First-principles data

1. CuPt-ordered Ga0.5Al0.5As: r²SCAN lowest optical-branch frequency at the BZ center (negative for an imaginary mode) 70.59 cm^-1
2. TaO2F (space group P4/mmm): revPBE (remark: doubtful) electron effective mass 0.55 m_0
3. Ti2TaVS8 (space group Cmm2), +1% biaxial strain in the (100) plane: MACE-MPA-0 (machine-learned potential) E(ε) − E(0) 2.000 meV atom⁻¹, average of the two in-plane principal stresses (tension taken as positive) 1.613 GPa
4. fluorite calcium difluoride: GGA-PBE volume 13.9 Å³ per atom; vs measured: volume 13.59 Å³/atom (diffraction)
5. Mg2Hg3Te5 (space group Imm2): GGA-PBEsol volume 34.1 Å³ per atom
6. LaYAl2O6 (lanthanum yttrium aluminum oxide) (space group Pm): GGA-PBE electron effective mass 0.50 m_0
7. intermetallic PdAu3Sn (space group P3m1), -2.25% (0001) biaxial strain: PET-OMAD-S (machine-learned potential) volume 18.9 Å³ per atom
8. HfZrO4 (space group Pc), on the lattice of HfTiO4: GGA-PBEsol calculated minimum direct energy gap 3.928 eV